Q: What does DFT-PBEsol give for tetragonal FeF2 (P4_2/mnm, #136) (uniaxial strain ∥ [110]: -2%) (remark: not the ground state)?
A: The average lateral strain is 0.860 %.

Task: estimate the DFT-PBE result for Ba3CaSb2O (P4/mmm).
Answer: volume per atom 42.6 Å³ per atom

Q: What does DFT-PBE give for monoclinic InAl4BN6 (Cm, #8) (under 3 GPa) (remark: doubtful)?
A: The harmonic mean of the directional hole effective masses is 0.969 m₀.

Experimentally, unstrained ZnGeP2 (chalcopyrite, I-42d) has a = 5.465, c = 10.708 Å (single crystal) and a density of 4.17 g/cm³.
Task: estimate the DFT-PBEsol result for chalcopyrite ZnGeP2 (uniaxial strain ∥ [001]: +1.5%).
Answer: lattice parameter a 5.401 angstrom, lattice constant c 10.87 angstrom, calculated density 4.189 g/cm^3, mean nearest-neighbour distance 2.341 angstrom, shortest Ge–neighbor distance in the first coordination shell 2.338 angstrom and longest Ge bond length in the first coordination shell 2.338 angstrom

Q: What does SevenNet-l3i5+D3(BJ) (machine-learned potential) give for trigonal HfSi5C6 (P3m1, #156) (remark: without LO-TO splitting)?
A: The highest optical phonon frequency at Γ is 878 cm-1.

Q: What does PET-OMat-S (machine-learned potential) give for HfZrN2 (Fdd2)?
A: The bulk modulus B is 237 GPa.

Q: What does PBE0 give for trigonal InScN2 (P3m1, #156) (P3m1 configuration, 12% heteroatomic pairs)?
A: The computed band gap E_g is 1.95 eV.

Q: What does DFT-PBE give for YWFe6Co5 (Imm2)?
A: The max. atomic spin moment m_s is 2.290 μB.

Task: estimate the vdW-DF-C09 result for ScTaO4 (Pc) (at 6 GPa).
Answer: volume per atom 10.3 Å³ per atom

Task: estimate the DFT-r2SCAN result for orthorhombic Ta3Ge4Si2 (C222, #21) (uniaxial strain ∥ [001]: -2%).
Answer: volume per atom 15.3 Å³ per atom

Task: estimate the DFT-PBEsol result for tetragonal RbLiMgF4 (P4/mmm, #123) (under 4 GPa) (remark: doubtful).
Answer: harmonic mean of the directional hole effective masses 3.323 m₀

Task: estimate the rev-vdW-DF2 result for trigonal Zn3SSeTe (P3m1, #156) (remark: doubtful: the gap is so narrow that the bands may be inverted).
Answer: effective mass of electrons 0.09 m₀

Task: estimate the DFT-PBE result for ScGa2AlO6 (R3) (+2.4% uniaxial strain along [0001], other dimensions held).
Answer: harmonic mean of the directional hole effective masses 2.232 m₀

Q: What does DFT-PBEsol give for trigonal Pb2Zn2S3Se (P3m1, #156)?
A: The harmonic mean of the directional hole effective masses is 0.674 m₀.

In experiments on unstrained TaP (I41md), the highest zone-centre phonon is 411 cm⁻¹ (single crystal, Raman at room temperature).
Q: What does PET-OMAD-S (machine-learned potential) give for tetragonal TaP (I4_1md, #109) (uniaxial strain ∥ [100]: -1.5%) (remark: without LO-TO splitting)?
A: The highest optical phonon frequency at Γ is 396 cm-1.

Task: estimate the rigid-ion Morse (force field) result for rhombohedral Mn2SnTiO6 (R3, #146).
Answer: volume per atom 11.7 Å³ per atom

Task: estimate the DFT-PBE result for marcasite-type RuAs2 (Pnnm) (at 4 GPa) (remark: without LO-TO splitting).
Answer: highest optical phonon frequency at Γ 303 cm-1

Q: What does DFT (LDA) give for GeZnS2 (P4mm) (at 6 GPa)?
A: The DOS near E_F (about ±0.2 eV) is 0.296 states/eV per atom and the average v_F is 5.070 10⁵ m/s.

Q: What does DFT-PBE give for HfTiSi4 (Amm2) (-0.5% uniaxial strain along [001])?
A: The lattice parameter a is 3.624 angstrom, the lattice parameter b is 3.623 angstrom, the lattice constant c is 14.09 angstrom, the calculated density is 6.081 g/cm^3, the mean nearest-neighbour distance is 2.543 angstrom and the shortest Hf–neighbor distance in the first coordination shell is 2.685 angstrom.

Q: What does SCAN give for Mg4PbSiO8 (F-43m)?
A: The effective mass of electrons is 0.28 m₀.

Task: estimate the PW91 result for cubic Ti3Fe5 (Im-3m, #229).
Answer: net spin moment 0.54 μB/atom

Q: What does DFT-PBEsol give for trigonal MgZn3S4 (P3m1, #156)?
A: The volume per atom is 20.0 Å³ per atom.

Task: estimate the vdW-DF-cx result for triclinic HfZr3O8 (P1, #1).
Answer: computed smallest valence-to-conduction band gap at the same k-point 3.723 eV

Task: estimate the DFT-r2SCAN result for tetragonal Sr2RuSnO6 (P4/mmm, #123).
Answer: net spin moment 0.20 μB/atom